Calculated properties

DFT-r2SCAN predicts that ZnInGaTe4 (I-4) has a cell volume per atom of 32.4 Å3/atom.

PET-OMat-S (machine-learned potential) predicts that ScHfTi2Sb2 (I4mm) has a cell volume per atom of 20.7 Å3/atom.

DFT-r2SCAN predicts that Sc2HfTe4 (Cmmm) has a cell volume per atom of 28.1 Å3/atom.

r2SCAN+rVV10 predicts that Mg2IrCu3 (R-3m) has a cell volume per atom of 14.3 Å3/atom.

DFT-r2SCAN gives Cu2Hg2Sc2TeS5 (P1) a cell volume per atom of 23.9 Å3/atom.

GFN1-xTB (tight binding) predicts that C2Ge7Si3 (P3m1) has a cell volume per atom of 19.7 Å3/atom.

DFT-PBEsol predicts that ScNbCo4 (F-43m) has a cell volume per atom of 12.5 Å3/atom.

DFT (LDA) gives AgGaCl4 (I-4) (remark: doubtful: it relaxed to a cell whose proportions differ from the given one's by over 8%) a cell volume per atom of 24.6 Å3/atom.

SevenNet-0 (machine-learned potential) predicts that Rb2CsIrO6 (Fm-3m) has a cell volume per atom of 21.1 Å3/atom.

SevenNet-l3i5 (machine-learned potential) gives sodium zirconate (Na2ZrO3) (C2/c) a cell volume per atom of 15.5 Å3/atom.

SevenNet-l3i5 (machine-learned potential) gives NaCaAsO4 (I-4) a cell volume per atom of 18.0 Å3/atom. Experimentally, NaCaAsO4 (Pnma) has a volume of 14.32 Å³/atom (173 K, diffraction).

PET-OMat-S+D3(BJ) (machine-learned potential) gives PtSeSO8 (Cm) (+0.8% biaxial strain in the (010) plane) a cell volume per atom of 14.1 Å3/atom.

MACE-MPA-0 (machine-learned potential) gives Pr2Mn4Si3Ge (Amm2) a cell volume per atom of 17.3 Å3/atom.

DFT-PBEsol predicts that Mg3Hf3NiPd5 (Cmm2) has a cell volume per atom of 16.8 Å3/atom.

r2SCAN+SOC predicts that Ca2Zn2In (Immm) has a cell volume per atom of 24.1 Å3/atom.

DFT-HSE06 predicts that Rh4Sn3Pb5 (P-43m) (-1.2% uniaxial strain along [110]) has a cell volume per atom of 22.6 Å3/atom.

DFT (LDA) gives nitrosyl fluoride (NOF) (P2_12_12_1) (at 1.5 GPa) (remark: doubtful: it relaxed to a cell whose proportions differ from the given one's by over 8%) a cell volume per atom of 11.2 Å3/atom.

DFT-r2SCAN predicts that Sn3ZnSeTe3 (Amm2) has a cell volume per atom of 31.0 Å3/atom.

MACE-MPA-0 (machine-learned potential) gives hcp zinc (P6_3/mmc) (started as Cmcm) a cell volume per atom of 15.2 Å3/atom. In the lab, it shows a volume of 15.21 Å³/atom (diffraction).

DFT-HSE06 gives Ag2ZnSiSeS3 (P1) a cell volume per atom of 21.8 Å3/atom.

BLYP predicts that TiPtCu2 (P4/mmm) has a cell volume per atom of 14.9 Å3/atom.

BEEF-vdW gives Nb3Mo3IrAl (R3) a cell volume per atom of 16.4 Å3/atom.

DFT-PBEsol predicts that KBiIn2I5Cl (P1) has a cell volume per atom of 42.9 Å3/atom.

DFT-HSE06 gives RbCo2P2 (I4/mmm) a cell volume per atom of 18.2 Å3/atom.